- A-site-ordered perovskite Cr4Cu3LaO12: r2SCANh volume 9.7 Å3/atom
- O7Pa2Pb2 (Fd-3m): r2SCAN volume 17.0 Å3/atom
- CrNiTe4 (P2/m): r2SCAN+rVV10 volume 24.6 Å3/atom
- Co4Al3Si (P4/mmm): r2SCAN volume 11.1 Å3/atom
- MnN (P63/mmc): r2SCAN volume 10.7 Å3/atom
- NZP-type CsO12P3Zr2: r2SCAN volume 14.9 Å3/atom; vs observed: volume 14.69 Å³/atom (diffraction)
- Bi2In4Se9 (P21/m): r2SCAN+rVV10 volume 27.2 Å3/atom
- Zr2NbC3 (P-3m1): r2SCAN volume 12.4 Å3/atom
- Cu19Ge (P4/mmm): r2SCAN volume 11.6 Å3/atom
- AlB2-type TaB2 (P6/mmm), no spin: r2SCAN volume 9.1 Å3/atom; vs observed: TaB2 (P6/mmm): volume 8.81 Å³/atom (diffraction)
- stannite Ag2CdGeSe4: HSE06+D3 volume 25.4 Å3/atom
- MoSi (P4/nmm): r2SCAN volume 13.9 Å3/atom
- SrLaNi8B2 (P6/mmm): r2SCAN volume 12.8 Å3/atom
- K2PtCl6-type Cl6Rb2Zr: r2SCAN+rVV10 volume 28.3 Å3/atom; vs observed: volume 29.29 Å³/atom (diffraction)
- Ca2NiP2Pt (Pmc21): r2SCAN volume 18.7 Å3/atom
- Ga5Zr3 (Cmcm): r2SCAN volume 17.7 Å3/atom
- CaCrF4 (I4/mcm): r2SCAN volume 12.9 Å3/atom
- HPtRh3 (Pm-3m): r2SCAN volume 11.8 Å3/atom
- Hf3Sb (I-4): PBEsol volume 21.7 Å3/atom
- Mn3Co4Ge (I4/mmm): r2SCAN volume 11.8 Å3/atom
- NaReO4 (I41/a): r2SCAN+rVV10 volume 13.3 Å3/atom
- SiZr (Fm-3m), no spin: r2SCAN volume 19.7 Å3/atom; vs observed: SiZr (Cmcm): volume 17.49 Å³/atom (diffraction)
- Ag3TaS4 (P-43m): r2SCAN+rVV10 volume 27.2 Å3/atom
- Au4Ba7P (Cm): r2SCAN volume 40.2 Å3/atom